Simulation summary

Experimentally, SiO2 (amorphous) has a mean surface energy of 0.259 J/m² (296 K, surface enthalpy, dried precipitated silica gel, heat of solution calorimetry). At the MS2 level, the (1 0 0) facet of stishovite (SiO$_2$) (#136) (4.2 Å film) (remark: doubtful: it includes the strain energy of another functional's geometry) shows a γ$_{surf}$ of 1.32 J/m2.
At the DFT-LDA level, Na$_2$MgSeS (#24) (remark: doubtful: it includes the strain energy of another functional's geometry) shows a formation energy per atom of -1.13 eV per atom.
At the DFT-LDA level, a neutral In vacancy (V_In) in tetragonal Al₂GaInN₄ (P-42m) (32-site supercell, all Δμ = 0 relative to the elemental phases) (remark: doubtful: it includes the strain energy of another functional's geometry) shows a formation energy E$_f$ of 6.29 eV.
At the DFT (PBEsol) level, an arsenic dopant on a tellurium site (AsTe) in CdHgSTe (#160) (1 in 7) shows an energy of substitution of 1.14 eV.
According to r2SCAN+rVV10, a molybdenum dopant on a tungsten site (MoW) in NbWSe$_4$ (niobium tungsten selenide) (#187) (1 in 4) has a lattice constant a of 3.383 Å, a unit cell dimension c of 12.98 Å, an average nearest-neighbor distance at the 6-coordinate dopant site of 2.549 Å and a relative variation of the volume per atom of 0.090 %.
At the PBEsol+D3(BJ) level, a mercury dopant on a gallium site (HgGa) in In$_3$GaSe$_3$S (#156) (1 in 4) (remark: doubtful) shows a total magnetic moment per cell of 0.164 μB and a largest on-site spin moment of 0.007 μB.
According to HSE06@PBE, the (10$\bar{1}$0) facet of InAlS$_3$ (indium aluminum sulfide) (#148) (7.3 Å film) has a calculated E$_g$ of 2.42 eV.
According to DFT (PBEsol), N substituting for O (6-fold site) in Li7TaO6 (R3) (16.7% N) has a lattice constant a of 5.609 Å, a unit cell dimension c of 14.59 Å, an average nearest-neighbor distance at the 6-coordinate dopant site of 2.066 Å and a relative variation of the volume per atom of 2.559 %.
At the r2SCAN meta-GGA level, a neutral hydrogen-site vacancy (VH) (site 2 of 2) in KNaH$_2$S$_2$ (#6) (36-atom cell) shows a total magnetic moment per cell of 1 μB and a largest on-site spin moment of 0.661 μB.
At the r2SCAN meta-GGA level, a freestanding sheet of Hf$_2$Zr$_2$P$_4$I$_3$Cl (remark: doubtful: it includes the strain energy of another functional's geometry) shows a formation energy per atom of -1.10 eV per atom.
According to DFT-LDA, the (11$\bar{2}$0) facet of intermetallic Co$_2$Pd (#164) (3.9 Å film) (remark: doubtful: it includes the strain energy of another functional's geometry) has a γ$_{surf}$ of 2.79 J/m2.
According to DFT-LDA, ordered WGe$_{0.5}$Si$_{1.5}$ (#8) has an electronic density of states near the Fermi level (within about 0.4 eV) of 0.166 states/eV per atom.
At the LAK level, the (0 1 0) facet of ordered Sn$_{0.5}$Ge$_{0.5}$O$_2$ (#65) (9.8 Å film) (remark: doubtful: it includes the strain energy of another functional's geometry) shows a γ$_{surf}$ of 1.42 J/m2.
As measured, bulk ScTlS2 (P63/mmc) has a band gap of 1.51 eV (optical). At the HSE06 hybrid DFT level, the (11-20) surface of ScTlS2 (P63/mmc) (9.5 Å film) shows a calculated E$_g$ of 2.25 eV.
According to optB86b-vdW, the (100) surface of Cu2Sb-type MnAlGe (P4/nmm) (5.8 Å film) (remark: doubtful: it includes the strain energy of another functional's geometry) has a γ$_{surf}$ of 1.70 J/m2.
As measured, PbI2 (P63mc) has an optical gap of 2.58 eV (nanostructure, 3 layers, 3 nm, 4 K, exciton photoluminescence peak wavelength). At the RPBE+D3 level, a freestanding sheet of 4H-PbI$_2$ (#186) (2 layers) shows a calculated minimum direct energy gap of 2.585 eV.
At the WC level, a neutral cadmium-site vacancy (VCd) (site 3 of 6) in Cd$_3$SSe$_2$ (#156) (36-atom cell) (remark: doubtful: the moment doesn't fit the electron count, so bands are partly filled on this k-mesh) shows a total magnetic moment per cell of 1.465 μB and a largest on-site spin moment of 0.243 μB.
According to PET-OMat-S (machine-learned potential), the (11$\bar{2}$0) facet of PbCdSeTe (#160) (4.4 Å film) has a γ$_{surf}$ of 0.09 J/m2.
According to r2SCAN+D3(BJ), Hf$_2$SSe$_2$Te (#156) has a lattice constant a of 3.768 Å and a unit cell dimension c of 12.59 Å.
At the DFT (PBE) level, the (11$\bar{2}$0) facet of Cd$_2$MgSeTe$_2$ (#156) (6.8 Å film) shows a γ$_{surf}$ of 0.26 J/m2.
At the PBE+D3(BJ) level, a neutral tungsten antisite on the niobium site (WNb) (site 3 of 3) in WNb$_3$S$_7$Se (#156) (36-atom cell) (remark: doubtful) shows an electronic density of states near the Fermi level (within about 0.4 eV) of 0.494 states/eV per atom.
At the DFT (PBE) level, the (1 1 0) facet of intermetallic RuRhAl$_2$ (#123) (4.2 Å film) shows a γ$_{surf}$ of 2.23 J/m2.
According to PBEsol+D3, the (11$\bar{2}$0) facet of InGaAsSb (#160) (8.8 Å film) has an ionization potential (IP) of 4.66 eV.
According to WC, W substituting for Mo (site 2 of 2) in MoN (P63/mmc) (1 in 16) has an electronic density of states near the Fermi level (within about 0.4 eV) of 0.416 states/eV per atom.
At the rev-vdW-DF2 level, a neutral Hf vacancy (next to 6 Se) in HfSSe (P-6m2) (24-atom cell) shows an electronic density of states near the Fermi level (within about 0.4 eV) of 0.304 states/eV per atom.
According to r2SCAN+D3(BJ), a neutral aluminum-site vacancy (VAl) (next to 1 Al and 3 S) in ordered AlSe$_{0.5}$S$_{0.5}$ (#187) (32-atom cell) (remark: doubtful: the moment doesn't fit the electron count, so bands are partly filled on this k-mesh) has a total magnetic moment per cell of 0.769 μB and a largest on-site spin moment of 0.045 μB.
According to DFT (PBEsol), a neutral cobalt antisite on the copper site (CoCu) in stannite Cu$_2$CoSnS$_4$ (32-atom cell, from the pure elements) has a formation energy E$_f$ of 0.41 eV.
At the r2SCAN+rVV10 level, GeSSe (P3m1) shows a calculated minimum direct energy gap of 1.013 eV.
At the DFT (PBE) level, a neutral S interstitial in Au2S (Pn-3m) (24-atom cell, Au-rich) shows a formation energy E$_f$ of 2.36 eV.
According to DFT (PBEsol), a (100) slab of WGeSi (about 8 Å thick) has a lattice constant a of 3.256 Å, a unit-cell parameter b of 8.016 Å, an average nearest-neighbor distance of 2.579 Å and a vertical height h between the lowest and highest atoms of 6.681 Å.
According to DFT (PBE), the (0 1 0) facet of ordered Ga$_{0.8}$Al$_{0.2}$As (#8) (6.1 Å film) has a γ$_{surf}$ of 0.63 J/m2.
At the DFT (PBE) level, the (1 0 0) facet of ordered Sn$_{0.5}$Si$_{0.5}$O$_2$ (#113) (6.7 Å film) shows a calculated E$_g$ of 1.84 eV.